DFT results

Sn$_3$Ge$_2$Si in No. 44; revTPSS (remark: doubtful: it includes the strain energy of another functional's geometry); energy of formation 0.05 eV/atom
ordered Mg$_{0.25}$Zn$_{0.75}$O in No. 156; WC; computed smallest direct gap 1.346 eV; vs observed: Mg0.25Zn0.75O (alloy, P63mc): band gap 3.83 eV (film, optical absorption)